Calculated properties

orthorhombic ZnP2 (zinc diphosphide) (No. 33), at 10 GPa
functional: r2SCAN meta-GGA
average volume per atom: 17.7 A^3/atom
observed: ZnP2 (P43212) at ambient pressure: volume = 19.82 Å³/atom (diffraction)

InTaO4 (Cmcm), -1.6% biaxial strain in the (001) plane
functional: r2SCAN meta-GGA
average volume per atom: 14.5 A^3/atom
observed: unstrained InTaO4 (P2/c): volume = 11.98 Å³/atom (diffraction)

tetragonal Pd5SnTe2 (No. 139), -2% equibiaxial strain in (001)
functional: rev-vdW-DF2
average volume per atom: 19.4 A^3/atom

orthorhombic TaVAu4Ni2 (No. 21)
functional: r2SCAN meta-GGA
average volume per atom: 15.3 A^3/atom

monoclinic AgInTeSe (No. 5)
functional: r2SCAN meta-GGA
average volume per atom: 31.0 A^3/atom

Tl2LiMnH6 (P-3m1)
functional: r2SCAN meta-GGA
average volume per atom: 12.9 A^3/atom

MnPd2PtNi4 (P4/mmm)
functional: GGA-PBEsol
average volume per atom: 12.4 A^3/atom

trigonal NbMoSe4 (No. 164), +0.75% [11-20] uniaxial strain
functional: r2SCAN+D3(BJ)
average volume per atom: 21.4 A^3/atom

rhombohedral La8P3NS3 (No. 166)
functional: GGA-PBEsol
average volume per atom: 26.4 A^3/atom

LiMgCu12Al2 (Imm2), -1.6% biaxial strain in the (010) plane
functional: PET-OMat-S (machine-learned potential)
average volume per atom: 12.2 A^3/atom

orthorhombic Nb3W2Mo3 (No. 71)
functional: r2SCAN meta-GGA
average volume per atom: 16.5 A^3/atom

Na2YSbO4 (P2/m)
functional: OFR2
average volume per atom: 13.8 A^3/atom

rhombohedral K5AuBi2 (No. 166)
functional: r2SCAN meta-GGA
average volume per atom: 38.6 A^3/atom

orthorhombic IrCoRhAl4 (No. 38), +2% equibiaxial strain in (001)
functional: GGA-PBEsol
average volume per atom: 14.4 A^3/atom

tetragonal Sr4Hf3O10 (No. 139)
functional: GGA-PBEsol
average volume per atom: 14.2 A^3/atom

rhombohedral HfVCSi (No. 160)
functional: GGA-PBEsol
average volume per atom: 13.3 A^3/atom

trigonal ZrMoSi2C4 (No. 156), P3m1 atomic arrangement with 40% mixed pairs
functional: PET-MAD-S 1.6 (machine-learned potential)
average volume per atom: 12.5 A^3/atom

L21 Ni2CuSn, -1% equibiaxial strain in (111)
functional: HSE06 hybrid DFT
average volume per atom: 12.8 A^3/atom
observed: unstrained Ni2CuSn (Fm-3m): volume = 13.05 Å³/atom (diffraction)

tetragonal MgAg2SnS4 (No. 111)
functional: SCAN
average volume per atom: 23.6 A^3/atom

Ti4N5 (I4/m)
functional: GGA-PBEsol
average volume per atom: 10.0 A^3/atom

orthorhombic LaZrNO2 (No. 24)
functional: MACE-MPA-0 (machine-learned potential)
average volume per atom: 14.5 A^3/atom

HfZr2VN4 (C2), spins alternating (110) planes
functional: r2SCAN meta-GGA
average volume per atom: 11.4 A^3/atom

orthorhombic ZrPdAl (No. 74)
functional: EAM (force field)
average volume per atom: 18.1 A^3/atom

monoclinic C18H10Cl2Bi2 (No. 14)
functional: HSE06+D3
average volume per atom: 14.0 A^3/atom

WTlCl6 (F-43m)
functional: DFT-LDA
average volume per atom: 25.4 A^3/atom

orthorhombic Cs2PbClI3 (No. 71)
functional: HSE06 hybrid DFT
average volume per atom: 50.5 A^3/atom

monoclinic MgPdGa (No. 14)
functional: HISS
average volume per atom: 17.3 A^3/atom

tetragonal CsMg4SbAs2 (No. 123), +2% equibiaxial strain in (100)
functional: r2SCAN meta-GGA
average volume per atom: 29.9 A^3/atom

PtFe4Ni3 (C2)
functional: PET-OMat-S (machine-learned potential)
average volume per atom: 12.0 A^3/atom

PbSnSeTe (P4mm), -3% uniaxial strain along [001]
functional: GGA-PBEsol
average volume per atom: 29.2 A^3/atom

LaCo (P63/mmc), -1% biaxial strain in the (0001) plane
functional: GGA-PBEsol
average volume per atom: 21.2 A^3/atom

monoclinic As2Se3 (arsenic selenide) (No. 12), at 1.5 GPa
functional: HSE06+D3
average volume per atom: 22.7 A^3/atom
observed: As2Se3 (C2/m) at ambient pressure: volume = 23.13 Å³/atom (diffraction)